Computed values

2H-InAs, (11-20) biaxial strain, ε = +2.4% / SevenNet-l3i5 (machine-learned potential) (remark: without LO-TO splitting) / highest Γ-point phonon frequency 200 cm⁻¹ [experiment: InAs (P63mc): highest zone-centre phonon = 217.2 cm⁻¹ (nanostructure, 78 K, Raman scattering)]
tetragonal Ti-V-Fe compound TiVFe2 (P4/mmm), uniaxial [001] strain of +3.6% / DFT (PBEsol) / lattice parameter along the a axis 2.832 Å / cell length c 5.998 Å / density 7.268 g/cm3 / average nearest-neighbor distance ⟨dNN⟩ 2.478 Å / shortest bond length from Ti to its first coordination sphere 2.550 Å / first-shell Ti bond distance (max.) 2.550 Å
trigonal gallium aluminum arsenide (GaAl2As3) (P3m1) / HSE06@PBE / calculated Eg^dir 1.895 eV
trigonal GaAl2BN4 (P3m1) / GW (G0W0 from PBE) / calculated Eg^dir 4.930 eV